First-principles data

KTlCl₄ (I4₁/a); r2SCAN; ε_inf 3.00
SrAg₄As₂ (R-3m), compare: mixture; RPBE; RPBE equilibrium volume 22.38 Å³ per atom; RPBE formation energy -0.293 eV atom⁻¹
HgCd₂Br₆ (P-31m); r2SCAN; ε∞ (r2SCAN) 4.19
LiMg₂Ga₂ (P4/m), wavelength: 250, thickness: 10; PBEsol; lowest of the three principal plasma energies 5.99 eV; ratio of the two largest principal plasma energies (smaller/larger) 0.85; power reflection coefficient at 250 nm 79 %; −Re(ε)/Im(ε) at a wavelength of 250 nm 2.78; CIELAB lightness 88; CIELAB a* -1
Cu3Au-type La₃In; r2SCAN+rVV10; atomic volume 32 Å³ per atom; vs lab value: volume 32.88 Å³/atom (diffraction)
LaBr₄O₂(ClO₂) (P1); HSE06; calculated minimum direct band gap 2.36 eV
Cs₃KHBr₅ (P4mm); HSE06; calculated band gap Eg 5.5 eV
TiWRe₂ (Fm-3m); r2SCAN; net magnetic moment μ 0.0 μ_B/atom